DFT results

Q: What does r2SCAN+SOC give for W10CuAg (Immm)?
A: The cell volume per atom is 15.8 Å3/atom.

Task: estimate the r²SCAN result for NbPt3 (Pm-3m, No. 221).
Answer: cell volume per atom 15.7 Å3/atom
In experiments on NbPt3 (P21/m), the volume is 15.35 Å³/atom (diffraction).

Q: What does LDA give for hexagonal YSi2?
A: The cell volume per atom is 18.0 Å3/atom.
Experiment gives it a volume of 17.71 Å³/atom (diffraction).

Task: estimate the GGA-PBEsol result for CaZnCu (P4/nmm, No. 129).
Answer: cell volume per atom 19.8 Å3/atom

Task: estimate the PBEsol+D3 result for Mg3CdO4 (Pmmm, No. 47) (+0.75% uniaxial strain along [100]).
Answer: cell volume per atom 10.4 Å3/atom

Task: estimate the SevenNet-l3i5 (machine-learned potential) result for Ti2W2CN (I-4m2, No. 119).
Answer: cell volume per atom 12.5 Å3/atom

Q: What does r²SCAN give for AlInGa2S4Se2 (P1, No. 1) (+0.8% uniaxial strain along [010])?
A: The cell volume per atom is 24.2 Å3/atom.

Q: What does r²SCAN give for YSc2InN4 (I-4m2) (-0.8% biaxial strain in the (001) plane)?
A: The cell volume per atom is 12.5 Å3/atom.

Q: What does SCAN give for B19 WIr (Pmma) (-0.75% biaxial strain in the (100) plane)?
A: The cell volume per atom is 14.3 Å3/atom.
Experiment gives unstrained WIr (Pmma) a volume of 14.78 Å³/atom (diffraction).

Task: estimate the rev-vdW-DF2 result for ZnSiN2 (R3m, No. 160) (at 5 GPa).
Answer: cell volume per atom 10.3 Å3/atom

Task: estimate the r²SCAN result for RbK4AuBi2 (R-3m, No. 166).
Answer: cell volume per atom 39.3 Å3/atom

Task: estimate the PET-MAD-S 1.6 (machine-learned potential) result for BaCaAg2P2 (P-3m1, No. 164).
Answer: cell volume per atom 23.4 Å3/atom